Calculated properties

VPb2Br6 (space group C2/m), on the lattice of VPb2I6 by hybrid DFT (HSE06) -> magnetic moment per atom 0.3 Bohr magnetons per atom
ErWO4 (space group Cmmm) by PBEsol+SOC (remark: doubtful) -> magnetic moment per atom 0.4 Bohr magnetons per atom
KVCl3 (space group P63/mmc) by DFT (PBEsol) (remark: not the ground state) -> magnetic moment per atom 0.5 Bohr magnetons per atom
intermetallic MnAl2 (space group No. 123), at the lattice parameters of MnGa2 by WC -> magnetic moment per atom 0.4 Bohr magnetons per atom
intermetallic ZrMnCo3Cu (space group No. 160) by AM05 -> magnetic moment per atom 0.8 Bohr magnetons per atom
intermetallic Fe8Al (space group No. 139) by PBEsol+SOC -> magnetic moment per atom 2.0 Bohr magnetons per atom
intermetallic MnCr7 (space group No. 139) by PBEsol+SOC (remark: doubtful: the run may have ended in a false, metastable or unconverged electronic or spin state) -> magnetic moment per atom 0.0 Bohr magnetons per atom
intermetallic FeCoNi2 (space group No. 123), (001) biaxial strain, ε = -1% by hybrid DFT (HSE06) -> magnetic moment per atom 1.6 Bohr magnetons per atom
CaRuO4 (calcium ruthenium oxide) (space group No. 88), (001) biaxial strain, ε = -0.5% by PBEsol+SOC -> magnetic moment per atom 0.0 Bohr magnetons per atom
intermetallic NbVAu8 (space group No. 65) by hybrid DFT (HSE06) -> magnetic moment per atom 0.1 Bohr magnetons per atom
inverse Heusler Ti2CoGe by DFT (PBEsol) -> magnetic moment per atom 0.7 Bohr magnetons per atom
LiFeTi2O6 (lithium iron titanium oxide) (space group No. 146) by r²SCAN+rVV10 (remark: not the ground state) -> magnetic moment per atom 0.5 Bohr magnetons per atom
SrCrF6 (strontium chromium fluoride) (space group No. 149), at the lattice parameters of SrMoF6 by rSCAN -> magnetic moment per atom 0.2 Bohr magnetons per atom
NbWMoO9 (niobium tungsten molybdenum oxide) (space group No. 156) by DFT (PBEsol) -> magnetic moment per atom 0.0 Bohr magnetons per atom
intermetallic Ni4Ag (space group No. 166) by WC -> magnetic moment per atom 0.5 Bohr magnetons per atom
NiGeF6 (space group No. 148) by LDA+U -> magnetic moment per atom 0.2 Bohr magnetons per atom
intermetallic TaRuCoMg (space group No. 216), at the lattice parameters of TaRuCoZn by DFT (LDA) -> magnetic moment per atom 0.0 Bohr magnetons per atom
intermetallic PtNi5 (space group No. 187), at the lattice parameters of CoNi5 by revTPSS -> magnetic moment per atom 0.6 Bohr magnetons per atom
SrMn2H6 (space group P6/mmm) by LDA+U -> magnetic moment per atom 0.8 Bohr magnetons per atom
PtNO2F6 (space group Cmmm), at 2 GPa by TM -> magnetic moment per atom 0.1 Bohr magnetons per atom
InCrO2 (indium chromium oxide) (space group No. 166), (11-20) biaxial strain, ε = +1% by hybrid DFT (HSE06) -> magnetic moment per atom 0.8 Bohr magnetons per atom
L12 PtNi3 (space group Pm-3m), +1.5% biaxial strain in the (001) plane by WC -> magnetic moment per atom 0.6 Bohr magnetons per atom; vs lab value: unstrained PtNi3 (Cu3Au type, Pm-3m): saturation moment per atom 0.415 μB (0 K, ordered state)
ZrMoS2Te2 (space group No. 187) by DFT (r2SCAN) -> magnetic moment per atom 0.0 Bohr magnetons per atom
Zr2VCrGe2 (zirconium vanadium chromium germanide) (space group No. 71) by r²SCAN+rVV10 (remark: doubtful) -> magnetic moment per atom 0.1 Bohr magnetons per atom
VPt2S5Se (space group No. 156) by HSE06+SOC -> magnetic moment per atom 0.1 Bohr magnetons per atom
VInF3 (space group Pm-3m), -1% biaxial strain in the (111) plane by DFT (PBEsol) -> magnetic moment per atom 0.0 Bohr magnetons per atom
TiVS2Te2 (space group No. 187) by optB88-vdW -> magnetic moment per atom 0.2 Bohr magnetons per atom
intermetallic Li3CeBi2 (space group No. 164), +1.5% biaxial strain parallel to (10-10), zero out-of-plane strain by DFT (LDA) -> magnetic moment per atom 0.2 Bohr magnetons per atom
L10 CoPt, [001] axis strained by +2%, remaining dimensions unchanged by DFT (r2SCAN) -> magnetic moment per atom 1.2 Bohr magnetons per atom; vs lab value: unstrained CoPt (P4/mmm): net moment 1.2 μB/atom
CoC2N2S2 (space group No. 12), under 2 GPa by N12 -> magnetic moment per atom 0.1 Bohr magnetons per atom
ScRuCo2C (scandium ruthenium cobalt carbide) (space group No. 123), (001) biaxial strain, ε = -1% by DFT (PBEsol) -> magnetic moment per atom 0.2 Bohr magnetons per atom
intermetallic ScMnCo4 (space group No. 216) by r²SCAN+rVV10 -> magnetic moment per atom 1.6 Bohr magnetons per atom